formula & symmetry & case & theory & remark & result & lab value \\
\hline
Gd2MoO5 & I4/m & - & r²SCAN & - & ρ 7.45 g/cc; cohesive energy of the solid 6.56 eV per atom & - \\
V11Mn8Al5 & P4/nmm & - & r²SCAN & - & shear modulus 78 GPa; Young's modulus (Y) 188 GPa & - \\
Ta4CuC & P213 & - & r²SCAN & - & V/N 15 A^3/atom & - \\
calcium difluoride & P4_2/mnm & - & r²SCAN & - & calculated E_g (direct) 7.60 eV & CaF2 (Fm-3m): smallest direct gap = 12.1 eV (far-UV reflectance) \\
B2 TiCo(221) surface & - & - & r²SCAN & - & WF 3.6 eV & - \\
ordered Cs0.25Rb0.75Au & R-3m & - & r²SCAN & - & ρ 6.86 g/cc; decomposition energy (negative if stable) 20 meV/atom; cohesive energy of the solid 2.39 eV per atom & - \\
IrWSe5 & P-3 & - & r²SCAN+rVV10 & - & V/N 22 A^3/atom & - \\
ScIn5S4 & P3m1 & - & r²SCAN+rVV10 & - & magnetic moment 0.0 μB per atom & - \\
Ca2Au2O3 & Pmm2 & - & r²SCAN & - & ρ 8.33 g/cc; decomposition energy (negative if stable) 70 meV/atom; cohesive energy of the solid 4.67 eV per atom; density of states at the Fermi energy 0.14 per eV per atom & - \\
beta-strontium dibromide & - & - & the RPA on formation and cohesion (on r²SCAN's orbitals) & - & formation energy E_f at the RPA level -2.44 eV per atom; atomisation energy per atom within the random phase approximation (RPA) 3.73 eV per atom & SrBr2 (P4/n): formation enthalpy = -716.4 kJ/mol (298 K), cohesive energy = 264.7 kcal/mol \\
NbRuWTe6 & P-62c & - & r²SCAN+rVV10 & the magnetic order is undecided & largest local moment 0.47 μ_B; magnetisation μ_0M 0.00 T; magnitude of the spin polarisation of the Fermi-level density of states 0.00 %; FM stabilisation energy against the most favourable competing order -2 meV per magnetic atom & - \\
Ni2ScO3 & P2_1/m & - & r²SCAN+U & - & magnetic moment 0.0 μB per atom & - \\
manganese(II) orthogermanate & Pnma & - & HSE & - & calculated E_g (direct) 2.90 eV; calculated E_g^SOC 2.90 eV; ρ 4.79 g/cc; decomposition energy (negative if stable) -19 meV/atom & density = 4.79 g/cm³ (α, olivine type, X-ray density) \\
Zr3Cu5 & I4/mmm & - & r²SCAN & - & largest local moment 0.28 μ_B; magnetisation μ_0M 0.11 T; magnitude of the spin polarisation of the Fermi-level density of states 26 %; FM stabilisation energy against the most favourable competing order 5 meV per magnetic atom & - \\
Y2Ni2O5 & P-1 & - & r²SCAN+U & - & largest local moment 1.67 μ_B; magnetisation μ_0M 0.00 T; FM stabilisation energy against the most favourable competing order -92 meV per magnetic atom & - \\
Tl4Ag2Hg5Te8 & P-1 & - & GGA-PBEsol & - & calculated E_g (direct) 0.35 eV & - \\
pentavanadium trisilicide & Pnma & - & r²SCAN & the magnetic order is undecided & magnetic moment 0.1 μB per atom & - \\
Mg3TiPd4SbTe3 & P-43m & double counting: fixed, bands: pbesol, kelvin: 600 & PBEsol+DMFT at 600 K with a fixed double counting, paramagnetic & - & DMFT gap in the paramagnetic phase 0.0 eV; DMFT mass enhancement 1/Z 1.70; γ per formula unit (DMFT) 21.5 mJ/(mol K²); largest long-time local moment (z component, paramagnetic DMFT) 1.00 μ_B; largest DMFT instantaneous local moment m_inst along the spin quantisation axis 1.78 μ_B & - \\
Mg3TiSe5 & P2_1/m & - & r²SCAN+rVV10 & - & calculated band gap 0.0 eV & - \\
Fe7Co8Sn & R-3m & - & r²SCAN & - & shear modulus 109 GPa; Young's modulus (Y) 275 GPa & - \\
VO & Cmcm & - & r²SCAN+U & - & magnetic moment 0.0 μB per atom & - \\
MnAl2Te4 & P-3m1 & - & r²SCAN+rVV10 & - & shear modulus 16 GPa; Young's modulus (Y) 41 GPa & - \\
MgGe2Se5 & P2_1 & - & r²SCAN+rVV10 & - & ρ 4.57 g/cc; decomposition energy (negative if stable) 53 meV/atom; cohesive energy of the solid 3.48 eV per atom & - \\
BaCuN & C2/c & spin-paired calculation & r²SCAN & - & formation energy from the elements -0.5 eV per atom & - \\
AlB2-type chromium diboride & - & - & GGA-PBEsol & - & bulk modulus B 276 GPa & bulk modulus = 230 GPa (powder, high-pressure X-ray diffraction) \\
SrFe2ScAsO3 & I4mm & - & r²SCANh & - & formation energy from the elements -2.1 eV per atom & - \\
Sr2In3N2 & Pmmn & - & r²SCAN & - & ρ 5.46 g/cc; decomposition energy (negative if stable) 81 meV/atom; cohesive energy of the solid 3.40 eV per atom; density of states at the Fermi energy 0.33 per eV per atom & - \\
LaPtPO & P-1 & - & r²SCAN+rVV10 & - & V/N 18 A^3/atom & - \\
SnP2S7 & P2/c & - & r²SCAN+rVV10 & - & ρ 2.50 g/cc; decomposition energy (negative if stable) 93 meV/atom; cohesive energy of the solid 3.45 eV per atom & - \\
LaHg2 & P6_3/mmc & - & r²SCAN & - & shear modulus 26 GPa; Young's modulus (Y) 68 GPa & - \\
Hf2TaC & C2/m & spin-paired calculation & r²SCAN & - & V/N 17 A^3/atom & - \\
BaSbTe3(100) surface & P2_12_12_1 & - & r²SCAN & - & surface energy 0.3 J m-2 & - \\